Computed values

ordered Rb₀.₅Cs₀.₅Au₂P (space group I-4m2, #119) | evGW0@r2SCAN | calculated bandgap 1.35 eV
Mn₂OsSi (space group F-43m, #216) | HISS (remark: not the ground state) | calculated bandgap 0.00 eV
C15 ZrCo₂ | vdW-DF-cx | calculated bandgap 0.00 eV
chalcopyrite CuGaTe₂ | DFT-HSE06 | calculated bandgap 1.33 eV [experiment: band gap = 1.18 eV (chalcopyrite)]
K₅CuSbAs (space group R3m, #160) | ωB97X | calculated bandgap 5.15 eV
M-type YTaO₄, +2% uniaxial strain along [100] | r2SCAN+SOC | calculated bandgap 4.71 eV [experiment: unstrained YTaO4 (C2/c): optical gap = 5.0 eV (single crystal, absorption edge from Tauc plots of polarized transmittance)]
ordered Cd₀.₈Hg₀.₂S₀.₄Se₀.₆ (space group R3m, #160) | DFT-HSE06 | calculated bandgap 0.96 eV
SrCaAu₂Zn (space group Imm2, #44), +2% uniaxial strain along [001], other dimensions held | r2SCAN+SOC | calculated bandgap 0.00 eV
GaSF (space group P3m1, #156) | HSE06+D3 | calculated bandgap 4.57 eV
Mo₂NbSb (space group P4₂/mmc, #131) | DFT (LDA) | calculated bandgap 0.00 eV
HfS₃ (space group P2₁/m, #11), +5.4% shear strain between [100] and [010] | r2SCAN+D3(BJ) | calculated bandgap 1.25 eV [experiment: unstrained HfS3 (monoclinic P2_1/m, P21/m): band gap = 2.45 eV (single crystal, UV-VIS absorption)]
ordered Hg₀.₂Cd₀.₈S₀.₂Te₀.₈ (space group R3m, #160), on the lattice of HgZn4STe4 | r2SCAN+D3(BJ) | calculated bandgap 0.33 eV
ZrFeRhGa (space group F-43m, #216), +0.75% biaxial strain in the (001) plane | DFT-HSE06 (remark: doubtful) | calculated bandgap 0.79 eV
ordered CdS₀.₂₅Se₀.₅Te₀.₂₅ (space group P-4m2, #115) | DFT-PBEsol | calculated bandgap 0.42 eV
KTaO3 (space group Pm-3m), -1.2% uniaxial strain along [001] | PBEsol0 | calculated bandgap 4.22 eV [experiment: unstrained KTaO3 (Pm-3m): band gap = 3.55 eV (295 K, spectroscopic ellipsometry)]
Ti₂Cu₃Ga (space group R-3m, #166) | DFT-r2SCAN | calculated bandgap 0.00 eV